| crystal | symmetry | system | functional | remark | result | measured |
|---|---|---|---|---|---|---|
| hexagonal NaS<sub>2</sub> (sodium tetrasulfide) | P6<sub>3</sub>/mmc, no. 194 | - | PBE+D3(BJ) | - | volume 18.6 A^3/atom | NaS2 (I-42d): volume 22.62 Å³/atom (diffraction) |
| B2 NiMn | Pm-3m | - | WC | - | total magnetic moment per atom 2.15 Bohr magnetons per atom | - |
| trigonal CaCd<sub>2</sub>Sb<sub>2</sub> | P-3m1, no. 164 | - | GW (G0W0@PBE) | doubtful: the step to a band edge, which was taken from another method's bands, may not hold here | calculated direct band gap 0.578 eV | - |
| As4SeO | Pc | at 4 GPa | r2SCAN+D3(BJ) | - | volume 18.6 A^3/atom | - |
| monoclinic GeZr<sub>2</sub>TiO<sub>8</sub> | C2/m, no. 12 | at the lattice parameters of HfZr<sub>2</sub>TiO<sub>8</sub> | DFT (PBE) | - | m<sub>e</sub>* 0.72 mₑ | - |
| Ta2W2Se7Te | P1 | +2.4% uniaxial strain along [001] | DFT (PBE) | - | calculated band gap 0.00 eV | - |
| C15 SrRh<sub>2</sub> | - | - | DFT (PBEsol) | - | density of states within about 0.2 eV of the Fermi energy 1.149 states/eV per atom | - |
| monoclinic VMoH | Cm, no. 8 | at the lattice parameters of TiMoH | DFT (PBE) | - | density of states within about 0.2 eV of the Fermi energy 0.551 states/eV per atom; average electron speed at the Fermi level 3.973 10⁵ m/s | - |